Crystal & Symmetry & System & Method & Calculated electronic band gap [eV] & expt. \\
\hline
rock-salt NaCl & - & -1.6% uniaxial strain parallel to [110] & GW (G₀W₀@PBE) & 8.05 & unstrained NaCl (Fm-3m): band gap = 8.8 eV (single crystal, approximate, from Wannier-Mott exciton series limit) \\
cubic gallium aluminum arsenide GaAl3As4 & No. 215 & - & HSE06 & 1.89 & Ga0.25Al0.75As (alloy, F-43m): band gap = 2.0 eV (300 K, indirect, Schottky barrier photoresponse) \\
tetragonal As2 B1 Ga1 & No. 115 & - & HSE06 & 1.03 & - \\
layered LiRhO2 & R-3m & -0.8% uniaxial strain along [11-20] & PBE & 1.42 & - \\
MgMoN2 & P63/mmc & at 12 GPa & HSE06@PBE & 1.46 & - \\
rhombohedral beryllium mercury sulfide BeHgS2 & No. 160 & [0001] axis strained by +3.6%, remaining dimensions unchanged & PBE & 0.65 & - \\
cubic Cl1 I3 Rb4 & No. 221 & - & PBEsol0 & 5.71 & - \\
tetragonal hafnium niobium germanide HfNbGe2 & No. 123 & - & optB86b-vdW & 0.00 & - \\
tetragonal lithium indium gallium telluride Li2InGaTe4 & No. 82 & - & PBEsol+D3(BJ) & 1.61 & - \\
Zn2STe & P3m1 & at 2 GPa & PBE0@PBE & 1.88 & ZnS0.5Te0.5 (alloy) at ambient pressure: band gap = 2.36 eV \\
wurtzite SiC & - & -2.4% uniaxial strain parallel to [0001] & PBE0@PBE & 3.86 & unstrained SiC (2H, P63mc): band gap = 3.2 eV \\
orthorhombic Al1 B1 N1 P1 & No. 25 & - & PBEsol & 0.00 & - \\
cubic intermetallic Cd2AuSn & No. 216 & - & PBEsol & 0.00 & - \\
NiAs-type PdSb & - & +1% (0001) biaxial strain & PBE+rVV10L & 0.00 & unstrained PdSb (B8_1, P63/mmc): band gap = 0 eV (a metal, no gap) \\
cubic NbC & - & +2.4% uniaxial strain parallel to [110] & r²SCAN & 0.00 & unstrained NbC (NaCl type, Fm-3m): band gap = 0 eV (a metal, no gap) \\
hexagonal lanthanum silver boride LaAg3B2 & No. 191 & - & PBE & 0.00 & - \\
cubic F6 Na1 Sb1 & No. 225 & - & PBEsol & 5.24 & - \\
MgTe & F-43m & - & PBE+D3(BJ) & 2.52 & band gap = 3.5 eV (quoted in the Experimental column of Table 1) \\
rhombohedral indium aluminum nitride InAlN2 & No. 160 & with the lattice vectors of GaAlN2 & HSE06@PBE & 2.57 & Al0.5In0.5N (alloy, wurtzite, P63mc): optical gap = 2.56 eV (film, sputtered on sapphire, degenerate n-type 10^20-10^21 cm-3, Burstein-Moss shifted) \\
trigonal gallium aluminum phosphide GaAl2P3 & No. 156 & - & HSE06 & 2.25 & - \\
tetragonal B1 In1 N2 & No. 122 & - & GW (G₀W₀@PBE) & 2.86 & - \\
L10 CuPd & - & - & r²SCAN & 0.00 & CuPd (Pm-3m): band gap = 0 eV (metallic, no gap) \\
zinc-blende CdTe & No. 216 & +1% (001) biaxial strain & HSE06@PBE & 1.37 & unstrained CdTe (sphalerite, F-43m): band gap = 1.5 eV (at Γ) \\
MgAl2O4 spinel & No. 227 & - & PBE & 5.11 & - \\